Computed values

PET-MAD-S 1.6 (machine-learned potential) run on Si2CN (space group R-3m) finished: volume = 8.7 Å³ per atom
PBE run on tantalum niobium vanadium carbide (TaNb₂VC₂) (space group Cm, No. 8), uniaxially strained by +3.6% along [100] finished: volume = 13.5 Å³ per atom
rigid-ion Morse (force field) run on nickel zinc titanium oxide (NiZnTi₂O₆) (space group R3, No. 146) finished: volume = 10.4 Å³ per atom
PBEsol run on YScGaN3 (space group P3m1), -3.6% biaxial strain in the (0001) plane finished: volume = 11.0 Å³ per atom
RPBE run on rubidium aluminum oxide (RbAlO₂) (space group Fd3̄m, No. 227) finished: volume = 17.3 Å³ per atom [experiment: volume = 15.47 Å³/atom (diffraction)]
rev-vdW-DF2 run on Sn₄C₃Ge (space group P3m1, No. 156), at 4 GPa finished: volume = 18.3 Å³ per atom
PBEsol run on K₃NaTe₂O₈ (space group P3̄m1, No. 164) finished: volume = 17.5 Å³ per atom
PBEsol run on vanadium tungsten oxide (VWO₅) (space group Pmc2₁, No. 26) finished: volume = 15.6 Å³ per atom
PBE run on ordered In₀.₅Al₁.₅O₃ (space group Cm, No. 8), (001) biaxial strain, ε = -0.5% finished: volume = 10.8 Å³ per atom
PBE run on hexagonal diamond (C), (0001) biaxial strain, ε = -2% finished: volume = 5.5 Å³ per atom [experiment: unstrained C (P63/mmc): volume = 5.66 Å³/atom (diffraction)]
AM05 run on antifluorite Rb₂S, at 6 GPa finished: volume = 31.4 Å³ per atom [experiment: Rb2S (Fm-3m) at ambient pressure: volume = 37.31 Å³/atom (diffraction)]
PBE run on cesium gold silver chloride (CsAuAgCl₃) (space group Ama2, No. 40), (001) biaxial strain, ε = +2.4% finished: volume = 36.5 Å³ per atom